{"formula": "Rh2HfSi", "sg": "Fm-3m, No. 225", "xc": "DFT-r2SCAN", "ratio of the second-greatest to the greatest of the three principal plasma energies": 1, "share of sunlight that a flat surface absorbs [%]": 56, "transmittance of daylight through a film 10 nm thick [%]": 39, "plasmonic quality −ε1/ε2 at 633 nm": 0.00, "reflectance at 633 nm [%]": 34, "contrast of the reflectance between polarisations at 633 nm [points]": 0}
{"formula": "AgTe2", "sg": "Pa-3, No. 205", "case": "(201) face", "xc": "r2SCAN+rVV10", "surface energy [J/m2]": 0.48}
{"formula": "Ruddlesden–Popper Sr3Ti2O7", "sg": "I4/mmm", "xc": "DFT-r2SCAN", "electronic permittivity": 4.90, "lowest optical vibration at Γ [cm⁻¹]": 85, "highest vibration at Γ, with the longitudinal shift [cm⁻¹]": 743, "lowest polar vibration [cm⁻¹]": 93, "static birefringence": 8.21, "lab value": "electronic permittivity 4.7 (powder, infrared reflectivity fit)"}
{"formula": "CuHg2GaS4", "sg": "I-4, No. 82", "xc": "DFT-r2SCAN", "density [g/cm³]": 6.26, "energy above competing phases [meV/atom]": 17, "cohesive energy [eV/atom]": 2.89}
{"formula": "kesterite Cu2ZnSnSe4", "sg": "I-4, No. 82", "xc": "Boltzmann equation in r2SCAN", "mean width of the phonons, as a share of their frequency, in r2SCAN at 300 K [%]": 2.6}
{"formula": "EuRhIn2", "sg": "Cmcm, No. 63", "case": "(170) face", "xc": "DFT-r2SCAN", "work function [eV]": 3.25}
{"formula": "Hf2Ni", "sg": "I4/mcm, No. 140", "case": "(310) face, non-spin-polarized", "xc": "DFT-r2SCAN", "work function [eV]": 3.76}
{"formula": "CdAl2O4", "sg": "R-3, No. 148", "xc": "r2SCAN0", "electronic permittivity": 2.71, "lowest optical vibration at Γ [cm⁻¹]": 55, "highest vibration at Γ, with the longitudinal shift [cm⁻¹]": 959}
{"formula": "BeCdSi2As4", "sg": "I-4", "case": "temperature: 600, bands: hse06, carriers: holes, doping: 19", "xc": "r2SCAN's bands fitted to HSE06's (without spin-orbit coupling)", "band gap of the bands used, in HSE06 [eV]": 1.80}
{"formula": "CaTi2O5", "sg": "Cmcm, No. 63", "case": "(021) face", "xc": "DFT-r2SCAN", "ionization potential [eV]": 5.93}
{"formula": "cubic perovskite RbCaF3", "xc": "DFT-r2SCAN", "density-of-states mass of the electrons [mₑ]": 0.51, "density-of-states mass of the holes [mₑ]": 17.36, "electrons' least distance to the next band, among the states near their edge [eV]": 2.17, "electron mass in the lightest direction [mₑ]": 0.52, "electron mass in the heaviest direction [mₑ]": 0.52, "distance from the electrons' edge to the other spin's [eV]": 0.00}
{"formula": "NbCrSi", "sg": "P-62m", "case": "(10-10) surface", "xc": "DFT-r2SCAN", "work function [eV]": 4.04}
{"formula": "Ca3Zr2O7", "sg": "Cmcm, No. 63", "xc": "PBE0", "theoretical band gap [eV]": 5.85}
{"formula": "Sr2P2Se6", "sg": "P21/c", "xc": "strained cells' levels (r2SCAN, without spin-orbit coupling)", "holes' deformation potential [eV]": 0.6}
{"formula": "Sc3TiN4", "sg": "Cmmm, No. 65", "xc": "r2SCAN, from the Fermi surface", "mean plasma frequency [eV]": 4.69}
{"formula": "wurtzite-stannite Cu2CdGeS4", "sg": "Pmn21", "xc": "an optimally tuned hybrid (PBE-based)", "tuned share of exact exchange at short range [%]": 26.0, "spread of the Wannier function that it's tuned on [Å²]": 0.63}
{"formula": "Sr2Al2O5", "sg": "Ima2", "case": "(110) surface", "xc": "r2SCAN+rVV10", "surface energy [J/m2]": 1.48}
{"formula": "GeS2F12", "sg": "Pnnm", "xc": "r2SCAN+rVV10", "magnetic moment [μB/atom]": 0.00}
{"formula": "SrIn2Se4", "sg": "Fddd, No. 70", "xc": "r2SCANh", "theoretical least direct gap [eV]": 2.72, "theoretical band gap with spin-orbit coupling [eV]": 2.61, "density [g/cm³]": 5.05, "energy above competing phases [meV/atom]": -47}
{"formula": "In2S", "sg": "R-3m, No. 166", "xc": "HSEsol", "volume [Å³/atom]": 24.1}
{"formula": "monoclinic Ga2S3", "sg": "Cc", "xc": "DFT-r2SCAN", "volume [Å³/atom]": 22.0, "lab value": "volume 21.34 Å³/atom (294 K, diffraction)"}
{"formula": "Mg2CdZnO4", "sg": "Pmn2_1, No. 31", "xc": "DFT-HSE06", "theoretical least direct gap [eV]": 3.14, "theoretical band gap with spin-orbit coupling [eV]": 3.14}
{"formula": "Y2ReAl3", "sg": "P63/mmc", "xc": "DFT-r2SCAN", "magnetic moment [μB/atom]": 0.00}
{"formula": "hexagonal delafossite CuScO2", "xc": "HSEsol", "formation energy [eV/atom]": -2.60}
{"formula": "CdZn2Te3", "sg": "Imm2", "xc": "r2SCAN+rVV10", "magnetic moment [μB/atom]": 0.00}
{"formula": "BeCdGe2As4", "sg": "I-42m, No. 121", "case": "(103) face", "xc": "r2SCAN+rVV10", "work function [eV]": 4.55}
{"formula": "CaSnO3", "sg": "R-3", "xc": "Boltzmann equation in r2SCAN+rVV10", "share of the lattice thermal conductivity that is tunnelling between modes at 300 K by the Boltzmann equation in r2SCAN [%]": 2.18, "ratio of the best direction's lattice thermal conductivity to the worst's at 300 K by the Boltzmann equation in r2SCAN": 1.44, "lattice thermal conductivity in its worst direction at 300 K by the Boltzmann equation in r2SCAN [W/(m K)]": 10.16, "mean width of the phonons, as a share of their frequency, at 300 K by the Boltzmann equation in r2SCAN [%]": 1.44, "mean lattice thermal conductivity at 300 K by the Boltzmann equation in r2SCAN [W/(m K)]": 13.14, "mean lattice thermal conductivity in r2SCAN with dispersion forces at 300 K in grains of 20 nm [W/(m K)]": 4.26, "lab value": "CaSnO3 (Pnma): thermal conductivity 0.0327 W/(cm K) (ceramic, 318.7 K, sample density 5.08 g/cm3, water absorption 0.57%, longitudinal heat flow)"}
{"formula": "NiMnO2F2", "sg": "P2/c, No. 13", "case": "(110) face", "xc": "r2SCAN+U", "surface energy [J/m2]": 0.86}
{"formula": "Li4Ca3P4", "sg": "Immm, No. 71", "xc": "derived from AMSET without the carriers' screening of phonons (r2SCAN's bands fitted to HSE06's, with spin-orbit coupling), and from the phonons' Boltzmann equation (r2SCAN)", "peak figure of merit with electrons at 600 K for the lattice scaled from 300 K": 0.1989}
{"formula": "Mn2RhGe3", "sg": "Cmmm", "xc": "DFT-PBEsol", "largest spin polarisation along any direction of a current that phonons alone scatter [%]": 0.00, "size of the mean spin polarisation of a current that phonons alone scatter [%]": 0.00, "phonon-limited resistivity at 300 K along the best direction [μΩ cm]": 24.32}
{"formula": "Cu6CrO8", "sg": "Fm-3m, No. 225", "xc": "r2SCAN+U", "largest atomic moment [μB]": 2.11, "magnetisation [T]": 0.00, "lead of parallel spins over the best other order [meV per magnetic atom]": -34}
{"formula": "Zr3NbC4", "sg": "R-3m, No. 166", "case": "(01-18) face", "xc": "DFT-r2SCAN", "surface energy [J/m2]": 1.58}